Simulation summary

| compound | symmetry | case | functional | theoretical VBM–CBM gap [eV] | expt. |
|---|---|---|---|---|---|
| monoclinic Cs₄RuO₄ | C2/m | (010) facet, 6.6 Å thick layer | HISS | 1.72 | - |
| monoclinic SrSb₂O₆ | C2/m | - | evGW0@r²SCAN | 4.56 | SrSb2O6 (P-31m): band gap 5.0 eV (powder, optical) |
| Ta4Nb3 | P6/mmm | - | HSE12s+SOC | 0.00 | - |
| monoclinic ordered Hf₀.₄Zr₀.₆Se₂ | C2/m | - | N12-SX | 1.08 | - |
| cubic TiRhAs | F4̄3m | (110) facet, 8.2 Å thick layer | N12-SX | 0.65 | - |
| orthorhombic ordered Ir₄Mg₂.₅Cd₀.₅Si | Amm2 | - | LDA | 0.00 | - |
| orthorhombic MgY₃Ir₃Zn₂ | Amm2 | - | HSE06 | 0.00 | - |
| orthorhombic AgInTe₂ | Pna2₁ | - | HSE06 | 1.08 | AgInTe2 (I-42d): band gap 0.93 eV |
| cubic Mn₂VSi | F4̄3m | - | r2SCAN | 0.00 | - |
| CoAgAl | I4mm | (110) surface, 8.2 Å film | r²SCAN+rVV10 | 0.00 | - |
| rhombohedral Zr₃TaS₈ | R3̄m | - | HSE12 | 0.00 | - |
| orthorhombic SrCa₂Te₃ | Immm | (001) facet, 20.4 Å thick layer | HSE06 | 2.04 | - |
| orthorhombic In₄Al₄N₂AsP₅ | Imm2 | - | AM05 | 0.00 | - |
| tetragonal Ni₂HfGe₂ | I4/mmm | - | HSE06 | 0.00 | - |
| Mg₆Ir₂Rh | - | (0001)-oriented slab, slab thickness of about 8 Å, indexed in the ordered cell, Mg atoms nearest the surface replaced with Ag | HSE06 | 0.00 | - |
| monoclinic W₃SeS₄Te | Cm | - | HSE06+D3 | 1.43 | - |